| Crystal | Space group | Method | ΔE_f [eV per atom] | measured |
|---|---|---|---|---|
| CrCo4Ga2Si | P4/mmm | r²SCAN | -0.22 | - |
| TaMn2 | Fd-3m | PBE | -0.19 | TaMn2 (P63/mmc): formation enthalpy -43 kJ/mol (give or take 0.026, by direct synthesis calorimetry) |